First-principles data

crystal  space group  case  experiment  functional  remark  result
Pb<sub>2</sub>P<sub>2</sub>S<sub>6</sub> (lead hexathiohypodiphosphate)  P2<sub>1</sub>/c  -  -  AMSET without the carriers' screening of phonons (r2SCAN's bands fitted to HSE06's, with spin-orbit coupling)  -  relative contribution of polar optical phonons to hole scattering in the pure crystal at 600 K 99 %; AMSET peak σS² along the most favorable axis divided by σS² along the least favorable axis at equal p-type doping and 600 K 1.9; doping-optimised p-type AMSET power factor along the most favourable axis at 600 K 4.0 μW/(cm K²); AMSET electrical conductivity at 600 K for a hole concentration of 10¹⁹ cm⁻³ 2 S/cm; hole drift mobility μ computed using AMSET at a carrier density of 10¹⁹ cm⁻³ and 600 K 1 cm² V⁻¹ s⁻¹
Sr3CrS5  P63/mcm  (10-10) surface  -  DFT-r2SCAN  -  work function φ 2.30 eV
CsGdSe<sub>4</sub>  P4/nbm  -  -  HSE06 with independent particles  -  independent-particle optical dielectric constant from the HSE06 band structure 6.22; absorption coefficient α at λ = 193 nm from the HSE06 band structure 92.43 per μm
beta-lithium beryllium silicate  -  -  -  Boltzmann equation in r2SCAN  -  relative coherence contribution to the lattice thermal conductivity at room temperature (BTE, r2SCAN) 2.00 %; max-to-min anisotropy ratio of the phonon thermal conductivity at room temperature from r²SCAN BTE calculations 1.10; minimum over directions of the r2SCAN lattice thermal conductivity (LTC) at room temperature 25.61 W m⁻¹ K⁻¹; r2SCAN BTE mode-averaged phonon linewidth normalized by frequency at room temperature 0.70 %; direction-averaged lattice contribution to the thermal conductivity at room temperature from Boltzmann transport theory at the r2SCAN level 27.25 W m⁻¹ K⁻¹
Ti<sub>4</sub>MoC<sub>5</sub>  P6<sub>3</sub>/mmc  -  -  DFT-r2SCAN  -  modulus of rigidity 208.4 GPa; Young's modulus (Y) 502 GPa
YAlCO  P6<sub>3</sub>mc  -  -  DFT-HSE06  -  calculated minimum vertical gap between the valence and conduction bands 3.13 eV; ρ<sub>calc</sub> 4.50 g/cc; energy relative to competing phases 27 meV per atom
NiO  Fm-3m  temperature: 300  thermal conductivity 30 W/(m K) (300 K)  Boltzmann equation in r2SCAN+U  without scattering by spins  mean phonon thermal conductivity κ<sub>ph</sub> at room temperature calculated using r2SCAN with a Hubbard U correction 42.1 W m⁻¹ K⁻¹; lattice thermal conductivity along the least conductive direction at room temperature (BTE, r2SCAN+U) 42.14 W m⁻¹ K⁻¹; ratio of maximum to minimum directional lattice thermal conductivity at room temperature from the Boltzmann transport equation with r2SCAN+U 1.00
TlPt2S3  P-3m1  -  -  DFT-r2SCAN  -  formation energy per atom -0.55 eV atom⁻¹
AlTa<sub>2</sub>Se<sub>6</sub>  C2/m  -  -  r2SCAN+rVV10  -  formation energy per atom -0.86 eV atom⁻¹
MgFeTi4O10  Amm2  temperature: 300  -  Boltzmann equation in r2SCAN  -  r2SCAN BTE mode-averaged phonon linewidth normalized by frequency at room temperature 3.20 %; relative coherence contribution to the lattice thermal conductivity at room temperature (BTE, r2SCAN) 10.70 %
Ca8MnFe2N8  C2/m  -  -  DFT-r2SCAN  -  V/N 16.0 A^3/atom
In<sub>2</sub>SnTe  I-42d  -  -  DFT-r2SCAN  without scattering by electrons  κ<sub>lat</sub> along the a axis at room temperature from the phonon Boltzmann equation in r2SCAN 4.25 W m⁻¹ K⁻¹; lattice contribution to the thermal conductivity along b at room temperature (Boltzmann transport, r2SCAN meta-GGA) 4.25 W m⁻¹ K⁻¹; r2SCAN BTE lattice thermal conductivity along c at room temperature 3.97 W m⁻¹ K⁻¹; direction-averaged phonon thermal conductivity of the isotopically pure crystal at room temperature from the Boltzmann transport equation with r2SCAN 4.19 W m⁻¹ K⁻¹; LTC in the direction of easiest heat flow at room temperature from the phonon Boltzmann equation at the r2SCAN level 4.25 W m⁻¹ K⁻¹
Cd3Al2Ge3O12  Ia-3d  gap: HSE06, wavelength: 589, thickness: 500  -  r2SCAN with independent particles and HSE06's gap  -  polarization anisotropy of the absorption onset 0.00 eV; α(589 nm) 0.00 per μm; theoretical maximum solar cell efficiency for a film 500 nm thick 0.0 %; electronic contribution to the relative permittivity at the independent-particle level 3.47; reciprocal dispersive power 44.0
Rb<sub>3</sub>AlO<sub>3</sub>  C2/m  -  -  r2SCAN, harmonic  -  minimum optical phonon frequency at q = 0 (r2SCAN, imaginary given as negative) 45 cm-1; highest zone-centre mode frequency from r²SCAN, neglecting LO–TO splitting 743 cm-1; r2SCAN frequency of the softest cell-doubling mode (imaginary shown as negative) -9 cm-1; maximum phonon wavenumber at the r2SCAN level 784 cm-1
PdSe<sub>2</sub> (palladium diselenide)  C2/c  -  -  DFT-r2SCAN  -  net spin moment 0.00 μB/atom
NaPb4S5  Immm  -  -  r2SCAN+rVV10  -  ρ<sub>calc</sub> 6.76 g/cc; energy relative to competing phases 11 meV per atom; E<sub>coh</sub> per atom 3.62 eV atom⁻¹; density of states at the Fermi level 0.36 per eV per atom